B2 Nb1 V1 (space group Amm2)
functional: r2SCAN
volume per atom: 10.3 Å3/atom

ScCo5Zn7 (space group Imm2)
functional: r2SCAN
volume per atom: 13.4 Å3/atom

Ca1 Cu2 Eu1 Sb2 (space group P-3m1)
functional: r2SCAN
volume per atom: 24.0 Å3/atom

CsAsP2O8 (space group R-3)
functional: r2SCAN
volume per atom: 14.6 Å3/atom

Fe1 Pt2 (space group P63/mmc)
functional: r2SCAN
volume per atom: 14.6 Å3/atom

La3Mg2RuO9 (space group P21/c)
functional: r2SCAN
volume per atom: 12.4 Å3/atom

C12H30N2O14 (space group P-1)
functional: r2SCAN+rVV10
volume per atom: 8.1 Å3/atom

Ge1 La2 Te1 (space group R-3m)
functional: r2SCAN+rVV10
volume per atom: 32.5 Å3/atom

C1 Se1 Ti3 (space group Cmcm)
functional: r2SCAN
volume per atom: 13.8 Å3/atom

Pt9 Rh1 Ti2 (space group P4/mmm)
functional: r2SCAN
volume per atom: 15.0 Å3/atom

Ir1 Sn2 (space group Cmce)
functional: r2SCAN
volume per atom: 20.6 Å3/atom
expt.: Ir1 Sn2 (Fm-3m): volume = 21.22 Å³/atom (diffraction)

Mg2 Ru5 Si2 Sn1 (space group P4/mbm)
functional: r2SCAN
volume per atom: 15.3 Å3/atom

F2 O3 Tc2 (space group P-1)
functional: r2SCAN
volume per atom: 11.7 Å3/atom

As3 S2 Sc6 Se1 (space group C2/m)
functional: r2SCAN
volume per atom: 19.6 Å3/atom

Ta2WFe (space group P4/mmm)
functional: r2SCAN
volume per atom: 15.7 Å3/atom

Ag3 In1 (space group P63/mmc)
functional: r2SCAN
volume per atom: 18.3 Å3/atom
expt.: Ag3 In1 (Pm-3m): volume = 17.79 Å³/atom (diffraction)